DFT results

PBEsol gives NaLaO2 (R-3m) a lowest optical-branch frequency at the BZ center (negative for an imaginary mode) of 102.2 cm⁻¹.
r2SCAN+D3(BJ) predicts that W2SSeTe2 (P3m1) (+1.5% biaxial strain in the (0001) plane) has an effective mass of electrons of 0.55 m_e.
r2SCAN predicts that tetragonal Pb2ZrTaO6 (P4/mmm, no. 123) (ε_biax = -0.75% in the (001) plane) has a volume of 13.8 Å3/atom.
PET-OMat-S (machine-learned potential) gives V2CSi (R-3m) a formation energy of -0.47 eV/atom.
SCAN gives a sheet of ordered In0.5Ga0.5Se (both in-plane lattice constants changed by +4%) (remark: doubtful: the cell isn't fully relaxed) an E_strain of 24.82 meV atom⁻¹ and an average in-plane stress (tensile positive) of 2.730 N/m.
r2SCAN predicts that SiGe5N8 (I-4) (+2% biaxial strain in the (001) plane) has a computed VBM–CBM gap of 2.14 eV.
PET-OMat-S (machine-learned potential) predicts that a sheet of TaTe2 (tantalum ditelluride) (remark: without LO-TO splitting) has a maximum zone-center phonon frequency (no LO-TO splitting) of 204 cm⁻¹.
PBE0 predicts that InAlSb2 (P-4m2) (+1% uniaxial strain along [100]) has a computed VBM–CBM gap of 1.88 eV.
PBEsol gives Ag2MgGeS4 (Ama2) a harmonic mean of the directional hole effective masses of 0.361 m_e and an energy difference ΔE with respect to the I-4 ordered configuration of 12.34 meV atom⁻¹.
PBE gives hexagonal Ca5As3H (P6_3/mcm, no. 193) (+2% equibiaxial strain in (0001), other strain components zero) a harmonic mean of the directional hole effective masses of 0.208 m_e, an E_strain of 7.837 meV atom⁻¹ and a mean in-plane normal stress in the tension-positive convention of 2.666 GPa.
PBE predicts that trigonal SnPb5C4Ge2 (P3m1, no. 156) has a volume of 22.8 Å3/atom.
PBEsol predicts that tetragonal ordered In0.5Ga0.5Te (I4/mcm, no. 140) (+2.4% strain applied along the [001] axis) (remark: doubtful) has a volume of 28.7 Å3/atom.
PBEsol gives CaFeSi2O6 (C2/c) (-2% biaxial strain in the (100) plane) a maximum distance from O to its first-shell neighbors of 1.687 Å and a perpendicular strain ε_⊥ along the (100) normal of 1.495 %.
HSE06@PBE predicts that a sheet of GeAsSe has a computed VBM–CBM gap of 2.55 eV.
SevenNet-l3i5 (machine-learned potential) predicts that rhombohedral ScBi2AlO6 (R3, no. 146) (ε_biax = +1% in the (0001) plane) has an E_strain of 2.393 meV atom⁻¹ and a mean in-plane normal stress in the tension-positive convention of 2.930 GPa.
GLLB-SC predicts that monoclinic AlGaHfMoO8 (Cm, no. 8) (ε_biax = -2.4% in the (010) plane) (remark: doubtful) has a harmonic mean of the directional hole effective masses of 7.289 m_e.
PBE+U predicts that orthorhombic SrScFeO4 (P2_12_12_1, no. 19) has a net magnetic moment μ of 0.00 μB/atom.
r2SCAN gives trigonal Zr3Mo3C2N4 (P3m1, no. 156) a formation energy of -0.75 eV/atom.
PBE gives SnWO5 (Pmn21) a computed VBM–CBM gap of 0.71 eV.
LDA predicts that orthorhombic MnFe3Co2Ni2 (Fmmm, no. 69) (ε_biax = +2% in the (001) plane) has a near-Fermi-level density of states (DOS, window half-width ≈ 0.2 eV) of 1.157 states/eV per atom, a spin polarisation of the electronic states near the Fermi level of -61.71 % and a maximum local spin moment of 3.066 Bohr magnetons.
MS2 predicts that rhombohedral Sb (R-3m) (remark: doubtful: the k-mesh, or the interpolation on it, may be too coarse) has a near-Fermi-level density of states (DOS, window half-width ≈ 0.4 eV) of 0.222 states/eV per atom.
SevenNet-0 (machine-learned potential) predicts that Rb4Pd3Ni3S8 (C2) (+1% biaxial strain in the (001) plane) has a volume of 25.1 Å3/atom.
PW91 predicts that trigonal LiSb2GaSe5 (P3m1, no. 156) has a near-Fermi-level density of states (DOS, window half-width ≈ 0.2 eV) of 0.198 states/eV per atom.
PET-OMat-S (machine-learned potential) predicts that hexagonal La4MgOS6 (P6_3mc, no. 186) has a volume of 22.5 Å3/atom.
Stillinger-Weber (force field) gives Zn6STe5 (P-4m2) (remark: without LO-TO splitting) a maximum zone-center phonon frequency (no LO-TO splitting) of 403 cm⁻¹.
WC predicts that tetragonal Ni5Zn2Al3 (P4/mmm, no. 123) (ε_biax = -1% in the (100) plane) has a near-Fermi-level density of states (DOS, window half-width ≈ 0.2 eV) of 0.515 states/eV per atom.
PBE predicts that C15 TaV2 (-0.75% strain applied along the [001] axis) has a volume of 15.2 Å3/atom. In experiments on unstrained TaV2 (Fd-3m), the volume is 15.29 Å³/atom (diffraction).
AM05 predicts that tetragonal NaO (sodium peroxide) (P4/mmm, no. 123) has a volume of 10.9 Å3/atom. In experiments on NaO (P-62m), the volume is 12.48 Å³/atom (diffraction).
MS2 predicts that orthorhombic Pd2GaSb (Pmn2_1, no. 31) has a computed VBM–CBM gap of 0.00 eV.
PBE predicts that monoclinic Ni2CuAl5 (Pm, no. 6) (remark: doubtful: it includes the strain energy of another functional's geometry) has a formation energy of -0.30 eV/atom.
HSE03 predicts that orthorhombic HgSO4 (mercuric sulfate) (Pmn2_1, no. 31) (using the CdSO4 cell parameters) has a computed E_g (direct) of 3.705 eV.
revPBE gives hexagonal ordered Si0.5Ge0.5 (P6_3/mmc, no. 194) a formation energy of 0.37 eV/atom.